Simulation summary

Formula; Space group; Case; Theory; Cell volume per atom [Å³ per atom]; measured
Ag1 Al1 S2; P3m1, trigonal; +1% biaxial strain in the (10-10) plane; r2SCAN; 19; unstrained Ag1 Al1 S2 (P3m1): volume 18.14 Å³/atom (diffraction)
Al5 Rh3; P4mm, tetragonal; -; PBEsol; 15; -
Ga1 La2 Rh1; P4/mmm, tetragonal; -; r2SCAN; 25; -
trirutile-type MgBi2O6; -; -0.5% biaxial strain in the (001) plane; PBEsol; 13; -
In1 Sn1; P-1, triclinic; -; HSE06; 27; -
Ag1 Al2 Ni1 Ti2; P-6m2, hexagonal; -; PET-OMat-S (machine-learned potential); 15; -
Ba1 P4 Ru4 Sr1; Cmmm, orthorhombic; -; PBEsol; 19; -
Be4 O3 Se1; P-43m, cubic; -; PET-OMat-S (machine-learned potential); 9; -
Ba1 Ge2; P-3m1, trigonal; -; GAM; 31; Ba1 Ge2 (I41/amd): volume 27.76 Å³/atom (diffraction)
Al1 Ga2 N2 P1; P3m1, trigonal; +2% biaxial strain in the (11-20) plane; r2SCAN; 14; -
Mg1 O6 Si1 Y2; R-3, rhombohedral; -; SevenNet-l3i5+D3(BJ) (machine-learned potential); 10; -
Al2 Ta1 W5; P-4m2, tetragonal; -; EAM (force field); 17; -
Ga3 In2 P4 Sb1; Cm, monoclinic; -; HSE06; 24; -
Au3 Cl3 Cs3 K1 Rb2; Cm, monoclinic; -; PET-MAD-S 1.6 (machine-learned potential); 41; -
Ag2HgSnSe2Te2; Fmm2; -; PET-OMAD-S (machine-learned potential); 30; -
Sb3 Sr1; C2/m, monoclinic; -; N12; 32; -
Al1 Zn3; R-3m, rhombohedral; -; rMS-RPBEl; 15; -
Bi1 In4 Sb2 Se1; I-42m, tetragonal; +1% biaxial strain in the (100) plane; HSE06; 36; -
Ba1 Ga1 Hg1 Zn2; Imm2, orthorhombic; at 2 GPa; vdW-DF3-opt1; 22; -
Hf3 O8 Pb1; Immm, orthorhombic; -1% biaxial strain in the (001) plane; SevenNet-0 (machine-learned potential); 13; -
La1 P1 Pd1; P-6m2, hexagonal; -; r2SCAN-L; 21; -
Ge2 Ni3 Ru3 Si1; P-62m, hexagonal; -; SG4; 12; -
Pb1 Se2 Zn1; Cm, monoclinic; -; r2SCAN+rVV10; 29; -
Pt1 S1; P4_2/mmc, tetragonal; -3% biaxial strain in the (100) plane; GFN1-xTB (tight binding); 18; unstrained Pt1 S1 (P42/mmc): volume 18.36 Å³/atom (diffraction)
Ca2Pd3Sn2; R3m; -; PBEsol; 21; -
Cd1 Hg1 S6 Zn4; P3m1, trigonal; -; r2SCANh; 21; -
C3 In4; R-3m, rhombohedral; -; r2SCAN-L; 17; -
Ga6P2AsSb3; P3m1; +2.4% uniaxial strain along [0001]; PET-MAD-S 1.6 (machine-learned potential); 25; -
Ba; Cmcm, orthorhombic; -; LDA; 54; Ba (Im-3m): volume 63.44 Å³/atom (300 K, diffraction)
Bi3 In1 O16 Ta4; P1, triclinic; -; r2SCAN; 13; -
Al2 As5 B2 In1; R3m, rhombohedral; -; r2SCAN; 20; -
Ca2 Cd1 O3; Immm, orthorhombic; -; r2SCAN; 14; -